| Formula | Symmetry | Method | Result | experimental value |
|---|---|---|---|---|
| Zr$_5$Pt$_2$Au$_3$In$_3$Sn$_2$ | Imm2 | HSEsol | computed E$_g$ (direct) 0.90 eV; computed band gap with SOC 0.77 eV; density 10.38 g/cc; energy relative to the most stable decomposition products 15 meV per atom | - |
| MgGa2Se4 | R-3m | HSE06 hybrid DFT | computed E$_g$ (direct) 1.26 eV | band gap 2.2 eV (290 K, optical absorption) |